We ran DFT (LDA) on TlInP2Se6 in P-1 and found that its lattice parameter a is 6.351 angstrom, its b lattice parameter is 7.355 angstrom, its unit-cell edge length c is 11.924 angstrom, its interaxial angle alpha is 99.94 deg, its unit cell parameter beta is 93.90 deg and its unit-cell parameter γ is 114.40 deg. We ran optB88-vdW on Tl₂Cu₂SnS₄ in Ibam and found that its lattice parameter a is 5.363 angstrom, its b lattice parameter is 11.481 angstrom and its unit-cell edge length c is 13.598 angstrom. Experimentally, Tl2Cu2SnS4 (Ibam) has a = 5.379, b = 11.268, c = 13.413 Å (175 K, diffraction, on the paper's own axes).